{"compound": "GaBP2", "space_group": "No. 115", "method": "PET-OMat-S (machine-learned potential)", "softest optical mode frequency at q = 0 (negative if unstable) [cm-1]": 171.4}
{"compound": "cubic WO3", "system": "+1% biaxial strain in the (001) plane, other dimensions held", "method": "DFT-PBE", "remark": "doubtful", "electron effective mass m* [m_0]": 0.25, "experimental value": "unstrained WO3 (P21/c): electron mass = 0.9 m_e (298 K, approximate value)"}
{"compound": "strontium calcium ruthenium oxide (SrCaRu2O6)", "space_group": "No. 38", "method": "DFT-PBEsol", "volume [A^3/atom]": 11.4}
{"compound": "CaCu5-type LaCo5", "space_group": "P6/mmm", "method": "DFT (LDA)", "D(E) averaged from about 0.2 eV below to about 0.2 eV above E_F [states/eV per atom]": 1.660, "DOS spin polarization near E_F [%]": -80.09, "maximum atom-resolved spin moment [Bohr magnetons]": 1.508, "experimental value": "ordered moment = 1.76 μB (for Co, 293 K, time-of-flight neutron powder diffraction)"}
{"compound": "titanium molybdenum nitride (TiMoN)", "space_group": "No. 5", "method": "DFT-PBEsol", "formation energy per atom [eV per atom]": -0.98}
{"compound": "niobium tungsten molybdenum sulfide (NbW2MoS8)", "space_group": "No. 25", "system": "-1% biaxial strain in the (010) plane", "method": "GFN1-xTB (tight binding)", "D(E) averaged from about 0.4 eV below to about 0.4 eV above E_F [states/eV per atom]": 0.292, "strain energy E_s [meV per atom]": 1.946, "mean biaxial stress (tension positive) [GPa]": -2.019}
{"compound": "Heusler MnNi2Ge", "space_group": "Fm-3m", "system": "at 5 GPa", "method": "DFT-PBE", "volume [A^3/atom]": 11.9}
{"compound": "GaAl3N4", "space_group": "P3m1", "system": "+0.8% uniaxial strain along [0001]", "method": "PET-OMAD-S+D3(BJ) (machine-learned potential)", "volume [A^3/atom]": 10.6}
{"compound": "Zr2InSi", "space_group": "P63/mmc", "method": "DFT-r2SCAN", "volume [A^3/atom]": 22.4}
{"compound": "CuAu-I ordered InGaAs2", "space_group": "P-4m2", "method": "RPBE", "remark": "doubtful: it includes the strain energy of another functional's geometry", "total-energy difference E − E_P3m1 [meV per atom]": -17.95}
{"compound": "Mg4TeO7", "space_group": "No. 216", "system": "-1.2% biaxial strain in the (001) plane", "method": "DFT-PBEsol", "electron effective mass m* [m_0]": 0.29}
{"compound": "cadmium manganese telluride (CdMn2Te3)", "space_group": "No. 156", "system": "+2% uniaxial strain along [0001], other dimensions held", "method": "MACE-MPA-0 (machine-learned potential)", "strain energy E_s [meV per atom]": 1.765, "uniaxial tensile stress (negative in compression) [GPa]": 1.117}